DFT results

crystal & space group & system & functional & remark & result & expt. \\
\hline
GeSb₂Se₂Te₂ & - & sheet, ε = +1.5% along the shortest lattice translation, zero transverse strain & rVV10 & - & computed smallest direct gap 0.434 eV & - \\
Co₂CaGe₂ & No. 139 & - & DFT (PBEsol) & - & density of states within about 0.2 eV of the Fermi level 0.469 states/eV per atom & - \\
Sr2NbTiO6 & P4/mmm & -1% biaxial strain in the (001) plane & SevenNet-l3i5 (machine-learned potential) & - & energy relative to the unstrained cell 2.896 meV/atom; mean in-plane stress, positive in tension -3.640 GPa & - \\
AlBNP & P-6m2 & +1% biaxial strain in the (0001) plane & PET-OMat-S+D3(BJ) (machine-learned potential) & - & volume 14 Å³/atom & - \\
Ge₃Si₅ & No. 8 & - & DFT (PBEsol) & - & volume 21 Å³/atom & - \\
Pb₂Sn₃Si & No. 156 & - & MACE-MPA-0 (machine-learned potential) & - & volume 35 Å³/atom & - \\
Hf5P5O2 & C2/m & - & SevenNet-0 (machine-learned potential) & doubtful: it relaxed to a cell whose proportions differ from the given one's by over 8% & volume 16 Å³/atom & - \\
Hf2SSe3 & C2 & - & HSE06@PBE & - & computed band gap 2.6 eV & Hf2SSe3 (alloy, P-3m1): band gap = 1.35 eV (300 K, optical absorption edge) \\
yttrium monochloride & - & sheet, -1.2% equibiaxial in-plane strain & DFT (PBE) & - & density of states within about 0.2 eV of the Fermi level 1.487 states/eV per atom & - \\
zinc-blende ZnS & F-43m & - & PET-OMat-S (machine-learned potential) & - & volume 20 Å³/atom & volume = 19.09 Å³/atom (diffraction) \\
TiHfSr₂O₆ & No. 124 & - & rSCAN & doubtful: it includes the strain energy of another functional's geometry & energy of formation -3.6 eV/atom & - \\
B₃PAsSb & No. 8 & - & PBE+D3(BJ) & doubtful: it includes the strain energy of another functional's geometry & energy of formation 0.0 eV/atom & - \\
CuCo & No. 194 & - & DFT (PBEsol) & - & density of states within about 0.2 eV of the Fermi level 0.957 states/eV per atom; mean Fermi velocity 3.261 10⁵ m/s; spin polarisation near the Fermi level -63.58 %; largest spin moment on one atom 1.560 μB & - \\
perovskite mercury titanate & No. 167 & - & DFT (PBEsol) & - & lattice constant a 5.375 Å; lattice constant c 13.63 Å; density 8.661 g/cm³; mean distance to the nearest neighbour 2.027 Å; shortest distance from O to its first shell of neighbours 1.975 Å; longest distance from O to its first shell of neighbours 1.975 Å & a = 5.378, c = 13.604 Å (X-ray diffraction) \\
Mo₃WTe₈ & No. 44 & - & DFT (LDA) & - & hole mass (harmonic mean over directions) 1.355 m_e & - \\
MoS2 & - & sheet, on the lattice of MoSe2 & HSE06@PBE & doubtful: the step to a band edge, which was taken from another method's bands, may not hold here & computed band gap 1.5 eV & - \\
Ag5CuIn2 & Pmm2 & +3% uniaxial strain along [010], other dimensions held & DFT (PBE) & - & mean distance to the nearest neighbour 2.934 Å; shortest distance from In to its first shell of neighbours 2.914 Å; longest distance from In to its first shell of neighbours 3.047 Å & - \\
ScRhLi₂O₄ & No. 164 & under 5 GPa & DFT (PBEsol) & - & volume 12 Å³/atom & - \\
GaLi₃ & No. 225 & cell parameters taken from Li₃Ag & DFT (LDA) & - & lowest optical phonon at the zone centre (negative if imaginary) 206.0 cm⁻¹ & - \\
Sn₂SrCaO₆ & No. 123 & - & DFT (PBEsol) & - & energy of formation -2.2 eV/atom & - \\
NaBS2 & R3m & - & DFT (PBE) & - & energy of formation -0.3 eV/atom & - \\
InAl₃N₄ & No. 8 & +1.5% axial strain in the [010] direction & DFT (r2SCAN) & doubtful & hole mass (harmonic mean over directions) 1.472 m_e & - \\
Zn₂PI & No. 156 & - & r2SCANh & - & computed smallest direct gap 1.792 eV & - \\
trigonal tellurium & No. 154 & biaxial ε∥ = -1.5%, (0001) plane & vdW-DF2 & doubtful: it relaxed to a cell whose proportions differ from the given one's by over 8% & volume 40 Å³/atom & unstrained Te (P3121): volume = 34.00 Å³/atom (diffraction) \\
In₆ScLa & No. 123 & - & SevenNet-l3i5 (machine-learned potential) & - & energy of formation -0.4 eV/atom & - \\
Ta₂ScAlO₈ & No. 3 & - & DFT (PBEsol) & - & hole mass (harmonic mean over directions) 1.918 m_e & - \\
Cd₂PI & No. 160 & biaxial ε∥ = -0.5%, (0001) plane & DFT (LDA) & - & lowest optical phonon at the zone centre (negative if imaginary) 30.32 cm⁻¹ & - \\
L12 TiPt3 & Pm-3m & - & DFT (PBE) & - & Poisson's ratio (Hill average) 0.298; longitudinal speed of sound in a polycrystal 4.734 km/s; transverse speed of sound in a polycrystal 2.539 km/s; elastic Debye temperature 339.6 K & - \\
Ga4AlP5 & I-4 & - & PW91 & doubtful: it includes the strain energy of another functional's geometry & energy of formation -0.5 eV/atom & - \\
RuLa₂LiO₆ & No. 14 & -0.75% axial strain in the [010] direction & DFT (PBE) & not the ground state & lattice constant a 5.573 Å; lattice constant b 5.736 Å; lattice constant c 9.644 Å; density 6.351 g/cm³; mean distance to the nearest neighbour 2.071 Å; shortest distance from Ru to its first shell of neighbours 1.968 Å & RuLa2LiO6 (P21/c): a = 5.553, b = 5.601 Å (295 K, powder X-ray diffraction, on the paper's own axes) \\
VWO5 & Pmn21 & spins ferromagnetic & DFT (r2SCAN) & - & computed band gap 0.2 eV & - \\
Sn₂Si₃Ge₅ & No. 160 & -4.5% axial strain in the [1-100] direction & RPBE & - & density of states within about 0.2 eV of the Fermi level 0.077 states/eV per atom & - \\